DFT results

formula, symmetry, case, measured, method, remark, result
Al2AsGa3P4(1 0 0) surface, No. 44, 7.9 Å film, -, GGA-PBE, -, average nearest-neighbour interatomic distance 2.364 Å; film thickness t from the outermost nuclear positions 6.636 Å; shortest interatomic distance d_min 2.339 Å
InN5Sc3Y, No. 8, "neutral scandium vacancy (VSc) (site 2 of 3), 30-atom cell, from the pure elements", -, GGA-PBEsol, -, defect formation energy 9.43 eV
face-centered cubic palladium(0 0 1) surface, -, 9.8 Å film, -, r2SCAN+SOC, -, D(E) averaged from about 0.2 eV below to about 0.2 eV above EF 1.913 states/eV per atom
AgCuPdSn(1 0 0) surface, No. 31, 4.5 Å film, -, MS2, doubtful: it includes the strain energy of another functional's geometry, surface energy per unit area 1.08 J m⁻²
BaGeLi2Se4, No. 121, -, -, MACE-MPA-0 (machine-learned potential), -, volume 26.3 Å³/atom
Hf2ZrIn3C6, P2/m, -, -, GGA-PBEsol, -, calculated VBM–CBM gap 0.00 eV
Ge3SnTe4, No. 8, "neutral tellurium vacancy (VTe) (site 3 of 4), 32-atom cell, from the pure elements", -, LAK, doubtful: it includes the strain energy of another functional's geometry, defect formation energy 0.35 eV
NiPd3Sn4Zr4, No. 215, -, -, PET-OMat-S (machine-learned potential), -, volume 21.2 Å³/atom
Au2I2PTe3, No. 6, -, -, PET-OMAD-S (machine-learned potential), -, formation enthalpy -0.09 eV per atom
1T-titanium(IV) selenide, -, "sheet, 2 layers", -, PBE+D3(BJ), -, work function 5.34 eV
HfO14SnTi2Y4, No. 12, -, -, DFT-LDA, -, hole effective mass (harmonic mean over directions) 1.107 mₑ
Nb2O16SbTaY4, No. 5, -, -, GGA-PBEsol, -, formation enthalpy -3.11 eV per atom
MgSe2Sn, No. 123, -, -, WC, -, D(E) averaged from about 0.4 eV below to about 0.4 eV above EF 0.079 states/eV per atom; highest phonon frequency at q = 0 for the cell used in the calculation 148.8 cm^-1
pyrite copper disulphide, -, "sulfur-site tellurium (TeS), 6.25% Te", -, GGA-PBE, -, D(E) averaged from about 0.4 eV below to about 0.4 eV above EF 0.509 states/eV per atom
BiF2N2V(0 1 0) surface, No. 65, 3.8 Å film, -, GGA-PBE, -, average nearest-neighbour interatomic distance 1.993 Å; film thickness t from the outermost nuclear positions 2.398 Å; shortest interatomic distance d_min 1.854 Å
Al3AsGa2P4, No. 160, -, -, GGA-PBE, -, hole effective mass (harmonic mean over directions) 0.241 mₑ; Hill-averaged shear modulus GH 46.85 GPa; E_Hill 116.9 GPa; elastic tensor component C11 148.5 GPa; elastic tensor component C12 46.49 GPa
MoSSe, No. 187, "molybdenum-site scandium (ScMo) (next to 6 S), 1 in 8", -, r2SCAN+D3(BJ), doubtful, net spin magnetic moment per cell 0.932 μ_B
Co2GeSi, P21, -, -, SevenNet-l3i5 (machine-learned potential), -, volume 11.7 Å³/atom
GeO8Sn3, No. 71, "oxygen-site nitrogen (NO) (site 3 of 3), 1 in 16", -, GGA-PBEsol, -, lattice parameter a 6.278 Å; unit cell dimension b 6.634 Å; c lattice constant 6.658 Å; average nearest-neighbor distance at the 3-coordinate dopant site 2.060 Å; ΔV/V (per-atom volumes) 0.857 %
Al6CuRu2, No. 12, -, -, GGA-PBEsol, -, formation enthalpy -0.47 eV per atom
η-AuSn4, Ccce, -, AuSn4 (Aea2): volume 24.84 Å³/atom (diffraction), GGA-PBE, -, volume 26.4 Å³/atom
Fe4Ni3, No. 12, -, -, RPBE, -, D(E) averaged from about 0.2 eV below to about 0.2 eV above EF 0.960 states/eV per atom; spin polarisation near the Fermi level -65.37 %; maximum local spin moment 2.689 μ_B
HgMgSeTe(11-20) surface, No. 160, 6.7 Å film, -, GGA-PBEsol, -, average nearest-neighbour interatomic distance 2.650 Å; film thickness t from the outermost nuclear positions 5.157 Å; shortest interatomic distance d_min 2.524 Å
LaPd2Sb2, P4/nmm, "(100) surface, 4.7 Å film", -, GGA-PBE, -, work function 4.27 eV
Ba2O6TiZr, No. 225, "neutral antisite titanium on the barium sublattice (TiBa), 30-atom cell", -, PBE+U, "doubtful: the moment doesn't fit the electron count, so bands are partly filled on this k-mesh", net spin magnetic moment per cell 1.875 μ_B; maximum local spin moment 1.073 μ_B
Al5GaTi6(0 0 1) surface, No. 12, 11.8 Å film, -, PW91, doubtful: it includes the strain energy of another functional's geometry, surface energy per unit area 1.68 J m⁻²
AlBP4Sc2, No. 8, -, -, GGA-PBEsol, -, formation enthalpy -0.50 eV per atom
AlGa2P3(11-20) surface, No. 156, 7.8 Å film, -, WC, -, electron affinity χ 4.11 eV
Zr, -, "(111) film, about 10 Å thick, with Hf for the outermost Zr", -, GGA-PBEsol, -, D(E) averaged from about 0.2 eV below to about 0.2 eV above EF 1.568 states/eV per atom
LaSbO4 (lanthanum orthoantimonate), No. 60, "(0 1 0) facet, 12.9 Å film", -, PBE+D3, -, electron affinity χ 2.82 eV
WMo7N8, Cm, "neutral Mo vacancy (site 4 of 5), 32-atom cell, from the pure elements", -, PET-OMAD-S (machine-learned potential), -, defect formation energy 1.44 eV
monoclinic InSe, C2/m, -, -, PBE+D3(BJ), -, average layer-to-layer distance 4.210 Å